First-principles data

SCAN run on chromium thiobromide in #59 finished: net magnetization = 1.00 Bohr magnetons per atom [experiment: saturation moment per atom = 0.9167 μB (orthorhombic layered van der Waals, single crystal, in a saturating field, magnetization)]
PBEsol run on ordered Ta0.75Nb0.25N in #35 (remark: doubtful: it includes the strain energy of another functional's geometry) finished: E_f = -1.36 eV atom⁻¹
HSE06+D3(BJ) run on ordered GaP0.2As0.8 in #160, (11-20) facet, 8.1 Å slab finished: E_vac − E_VBM = 5.46 eV
r²SCAN run on orthorhombic chromium(III) vanadate in #63 finished: highest spin magnetic moment among all atomic sites = 2.817 μB [experiment: ordered moment = 2.1 μB (powder, for Cr, 4.2 K, low-resolution neutron diffraction)]
PBE+D3(BJ) run on Pt2SSe2Te in P3m1, sheet, 2 layers finished: mean distance to the closest neighbouring atom = 2.530 Å, height difference Δz between the highest and lowest atoms = 17.31 Å, mean layer spacing = 9.701 Å
r2SCAN+rVV10 run on Ge2SiC in P3m1, (11-20) surface, 8.8 Å film (remark: doubtful: it includes the strain energy of another functional's geometry) finished: surface energy per unit area = 0.89 J/m²
LDA run on RuNi2AgAl4 in #123, Li-on-Ag substitution, site fraction 1/4 finished: a-axis length = 4.150 Å, length of lattice vector c = 5.875 Å, average distance from the dopant site to its 8 nearest neighbors = 2.529 Å, lattice volume change on a per-atom basis = -1.150 %
LDA run on ZrVSi2 in #31, (100) facet, 3.7 Å slab finished: density of states N(E) averaged over approximately EF ± 0.2 eV = 0.876 states/eV per atom
MACE-MPA-0 (machine-learned potential) run on ordered ThSi0.5Ge0.5O4 in #119 finished: bulk modulus B = 152 GPa
r²SCAN run on Cu3AlIn2O6 in #12, (010) facet, 9.5 Å slab finished: electron affinity χ = 3.60 eV
LDA run on MgIn2, (010)-cut slab, ~9 Å slab cut parallel to {001} of the tetragonal parent structure, with Cd occupying the outermost In sites finished: computed band gap = 0.00 eV
LDA run on Ga2AlAsSb2, (010)-cut slab, thickness ≈ 9 Å, indexed as {100} in the underlying tetragonal cell finished: E_vac − E_VBM = 4.78 eV